Computed values

wurtzite LiBr (P63mc) | PBE | V/N 25.9 Å3/atom [experiment: LiBr (Fm-3m): volume = 20.81 Å³/atom (diffraction)]